Calculations on O (Cmcm) (started as Cmcm) with r²SCAN+D3(BJ) yield a theoretical smallest direct gap of 1.278 eV.

With HSE, we obtain for SrMgO<sub>4</sub> (C2) (+1.5% equibiaxial strain in (100)) a theoretical smallest direct gap of 5.197 eV, a hole mass (harmonic mean over directions) of 1.829 m_e, a median energy of the optical transitions of 12.29 eV, an energy relative to the unstrained cell of 2.967 meV/atom and a mean in-plane stress, positive in tension of 2.870 GPa.

With GGA-PBEsol, we obtain for Hf<sub>2</sub>FePtSb<sub>2</sub> (I-42d) (-1.2% equibiaxial strain in (001)) a theoretical smallest direct gap of 1.356 eV.

Calculations on C2N2S2Se (Pnma) (at 0.5 GPa) with HSE06+D3(BJ) yield a theoretical smallest direct gap of 3.533 eV and a hole mass (harmonic mean over directions) of 1.929 m_e.

Calculations on HgPb<sub>4</sub>S<sub>3</sub>Se<sub>2</sub> (I4/mmm) with PBE0 yield a theoretical smallest direct gap of 1.796 eV.

With HSE, we obtain for cesium hexabromoplatinate (Fm-3m) (using the Cs<sub>2</sub>NpBr<sub>6</sub> cell parameters) a theoretical smallest direct gap of 2.595 eV. In the lab, unstrained Cs2PtBr6 (Fm-3m) shows an optical gap of 1.88 eV (powder).

With PBEsol+D3(BJ), we obtain for Ge<sub>2</sub>H<sub>8</sub>NO<sub>2</sub>P (P2<sub>1</sub>/c) a theoretical smallest direct gap of 3.295 eV.

With SOGGA11, we obtain for CdPtF<sub>6</sub> (P-31c) a theoretical smallest direct gap of 2.549 eV.